DFT results

Compound, Space group, measured, Functional, Remark, Result
Na9H4F5, Pmmn, -, HSE06+D3, -, "calculated smallest direct band-gap energy Eg,dir 5.65 eV; volumetric mass density 2.34 g/cm^3; decomposition energy (negative if stable) 4 meV per atom"
Na2Dy3O(BO3)3, Cm, -, DFT-HSE06, 4f levels left out, "calculated smallest direct band-gap energy Eg,dir 5.21 eV"
Sr2Mg2AuP3, P6_3/mmc, -, DFT-HSE06, -, "calculated smallest direct band-gap energy Eg,dir 0.43 eV"
Cs2KSc3Hf2S10, Cm, -, DFT-HSE06, -, "calculated smallest direct band-gap energy Eg,dir 2.95 eV; calculated band gap with SOC 2.55 eV"
BaSb2O6, P-31m, -, DFT-HSE06, -, "calculated smallest direct band-gap energy Eg,dir 4.94 eV"
K2Mg(CO3)2, R-3m, density 2.671 g/cm³ (single crystal), DFT-HSE06, -, "calculated smallest direct band-gap energy Eg,dir 6.24 eV; volumetric mass density 2.74 g/cm^3; decomposition energy (negative if stable) -5 meV per atom"
pyrostilpnite Ag3SbS3, -, -, DFT-r2SCAN, -, "calculated smallest direct band-gap energy Eg,dir 1.80 eV"
TlAuBr4, C2/c, -, r2SCAN+rVV10, -, "calculated smallest direct band-gap energy Eg,dir 1.49 eV"
Rb2CN2, C2/m, -, DFT-HSE06, -, "calculated smallest direct band-gap energy Eg,dir 4.31 eV"
Ba4Sb2O, Cmcm, -, DFT-r2SCAN, -, "calculated smallest direct band-gap energy Eg,dir 0.97 eV"
H2B2P2O7, P2_12_12, -, DFT-HSE06, -, "calculated smallest direct band-gap energy Eg,dir 8.42 eV"
K2CdO2, Pbcn, -, DFT-HSE06, -, "calculated smallest direct band-gap energy Eg,dir 2.78 eV"
KAsF6, R-3, -, DFT-HSE06, -, "calculated smallest direct band-gap energy Eg,dir 8.24 eV"
Cu2ZnGa2Se5, C2, -, DFT-HSE06, -, "calculated smallest direct band-gap energy Eg,dir 1.40 eV; volumetric mass density 5.39 g/cm^3; decomposition energy (negative if stable) 14 meV per atom"
Li2AgSb, F-43m, -, DFT-HSE06, -, "calculated smallest direct band-gap energy Eg,dir 0.84 eV; volumetric mass density 5.59 g/cm^3; decomposition energy (negative if stable) -37 meV per atom"
α-V2O5, Pmmn, "smallest direct gap 2.3 eV (powder, diffuse reflectance)", DFT-HSE06, -, "calculated smallest direct band-gap energy Eg,dir 3.74 eV"
PtGeO4, P2/m, -, DFT-HSE06, -, "calculated smallest direct band-gap energy Eg,dir 1.41 eV"
Sn2SeCl2, P-3m1, -, DFT-HSE06, -, "calculated smallest direct band-gap energy Eg,dir 1.50 eV"
BeP2O6, C2, -, DFT-HSE06, -, "calculated smallest direct band-gap energy Eg,dir 7.80 eV"
scheelite-type ScVO4, I4_1/a, "ScVO4 (I41/amd): optical gap 3.49 eV (77 K, lowest band of the luminescence excitation spectrum)", DFT-HSE06, -, "calculated smallest direct band-gap energy Eg,dir 3.98 eV"
PbLaO2Cl, Cmcm, -, DFT-HSE06, -, "calculated smallest direct band-gap energy Eg,dir 4.59 eV"
Li2BaGeO4, P63cm, -, DFT-r2SCAN, -, "calculated smallest direct band-gap energy Eg,dir 4.60 eV"
Rb2U2O7, P2_1/c, -, DFT-HSE06, -, "calculated smallest direct band-gap energy Eg,dir 3.64 eV; calculated band gap with SOC 3.14 eV"
K3Co(OH)6, R-3c, -, DFT-HSE06, -, "calculated smallest direct band-gap energy Eg,dir 5.17 eV"